Simulation summary

Bi1 Fe2 O6 Sc1 (space group No. 146) was studied in CHGNet 0.3.0 (machine-learned potential), where its cell volume per atom equals 12.1 Å^3/atom.

Mo1 Nb3 O8 (space group No. 65) (biaxial ε∥ = -2%, (100) plane) was studied in SevenNet-0 (machine-learned potential), where its cell volume per atom equals 12.1 Å^3/atom.

Within MACE-MPA-0 (machine-learned potential), NiAs2 (space group Fm-3m) is found to have a cell volume per atom of 17.1 Å^3/atom. When NiAs2 (Pnnm) is measured, the volume is 16.29 Å³/atom (diffraction).

epsilon-iron (uniaxial strain ε = +1.5% along [112̄0]) was studied in DFT (PBE) (remark: doubtful), where its cell volume per atom equals 10.2 Å^3/atom. In the lab, unstrained Fe (Im-3m) shows a volume of 11.73 Å³/atom (diffraction).

Fe4 P6 Pr1 (space group No. 15) was studied in DFT (PBE), where its cell volume per atom equals 14.1 Å^3/atom.

Within r2SCAN meta-GGA, Ge2 O6 Si1 Zr1 (space group No. 25) is found to have a cell volume per atom of 12.4 Å^3/atom.

Within DFT (PBEsol), Sc (space group Im-3m) is found to have a cell volume per atom of 23.9 Å^3/atom. When Sc (P63/mmc) is measured, the volume is 24.97 Å³/atom (diffraction).

Cr1 Mo3 N4 (space group No. 186) (external pressure of 5 GPa) was studied in PET-OMAD-S (machine-learned potential), where its cell volume per atom equals 9.2 Å^3/atom.

ordered Hg₀.₅Zn₀.₅S (space group No. 156) was studied in LAK, where its cell volume per atom equals 23.8 Å^3/atom.

Within DFT (PBE), Ga9 Mn3 Nd2 (space group No. 63) is found to have a cell volume per atom of 17.6 Å^3/atom.

Pd1 Si2 Zr1 (space group No. 31) was studied in PET-MAD-S 1.6 (machine-learned potential), where its cell volume per atom equals 15.6 Å^3/atom.

ordered MgS₀.₅Se₀.₂₅Te₀.₂₅ (space group No. 156) was studied in DFT (PBE), where its cell volume per atom equals 26.6 Å^3/atom.

ordered Hf₀.₅Zr₀.₅SSe (space group No. 164) (uniaxial strain ε = +3% along [11̄00]) was studied in MACE-MPA-0+D3(BJ) (machine-learned potential), where its cell volume per atom equals 24.0 Å^3/atom.

Within PBE+U, MnNiF4 (space group P-4m2) is found to have a cell volume per atom of 11.9 Å^3/atom.

Within MACE-MPA-0 (machine-learned potential), B1 lanthanum nitride is found to have a cell volume per atom of 18.6 Å^3/atom. As measured, LaN (Fm-3m) has a volume of 18.62 Å³/atom (diffraction).

Within DFT (PBEsol), magnesium phosphide (space group No. 164) (biaxial ε∥ = -1%, (0001) plane) is found to have a cell volume per atom of 18.9 Å^3/atom. When unstrained Mg3P2 (Pn-3m) is measured, the volume is 20.75 Å³/atom (diffraction).

Bi2 Sn1 Te4 (space group No. 119) (uniaxial strain ε = +1% along [001]) was studied in DFT (PBEsol), where its cell volume per atom equals 34.5 Å^3/atom.

Within PBE+U, Rb2Li3MnO4 (space group Ibam) is found to have a cell volume per atom of 14.5 Å^3/atom.

Within DFT (PBEsol), hafnium monosilicide (space group No. 65) is found to have a cell volume per atom of 17.1 Å^3/atom. Experimentally, HfSi (Pnma) has a volume of 16.97 Å³/atom (diffraction).

C5 Ta4 (space group No. 87) (biaxial ε∥ = +1%, (001) plane) was studied in DFT (PBE), where its cell volume per atom equals 12.3 Å^3/atom.

Within DFT (PBE), titanium carbide (space group No. 156) is found to have a cell volume per atom of 11.4 Å^3/atom. Measurements on TiC (Fm-3m) find a volume of 10.13 Å³/atom (diffraction).

Au2 C1 S1 V1 (space group No. 187) was studied in BLYP, where its cell volume per atom equals 18.2 Å^3/atom.

Cu1 Ga4 Ru1 (space group No. 47) (biaxial ε∥ = +1.5%, (001) plane) was studied in DFT-LDA, where its cell volume per atom equals 15.2 Å^3/atom.

titanium dioxide (space group No. 227) (biaxial ε∥ = -0.75%, (110) plane) was studied in DFT (PBEsol), where its cell volume per atom equals 24.1 Å^3/atom. Experimentally, unstrained TiO2 (P42/mnm) has a volume of 10.39 Å³/atom (300 K, diffraction).

Ba1 O18 W6 (space group No. 183) was studied in PET-MAD-S 1.6 (machine-learned potential), where its cell volume per atom equals 14.4 Å^3/atom.

Within DFT (PBEsol), Al1 As1 Cr2 (space group No. 4) (biaxial ε∥ = +1.5%, (100) plane) is found to have a cell volume per atom of 13.3 Å^3/atom.

Within DFT (PBEsol), Ge2 N2 O1 (space group No. 36) is found to have a cell volume per atom of 13.9 Å^3/atom. As measured, it has a volume of 13.68 Å³/atom (diffraction).

Within DFT-LDA, SnGeSiS6 (space group Cc) (at 2 GPa) is found to have a cell volume per atom of 21.1 Å^3/atom.

Within DFT (PBEsol), Ca2MgH4P2O10 (space group P-1) (+1% biaxial strain in the (001) plane) is found to have a cell volume per atom of 9.8 Å^3/atom. As measured, unstrained Ca2MgH4P2O10 (P-1) has a volume of 9.77 Å³/atom (diffraction).

Within PET-OMat-S (machine-learned potential), antiperovskite Co3SnC (space group Pm-3m) (+2.4% biaxial strain in the (001) plane) is found to have a cell volume per atom of 11.6 Å^3/atom.

Nb1 O8 Sc1 Si2 (space group No. 119) (biaxial ε∥ = -3.6%, (110) plane) was studied in MACE-MPA-0 (machine-learned potential), where its cell volume per atom equals 10.5 Å^3/atom.

Li4YNbO6 (space group C2) was studied in SevenNet-l3i5 (machine-learned potential), where its cell volume per atom equals 10.6 Å^3/atom.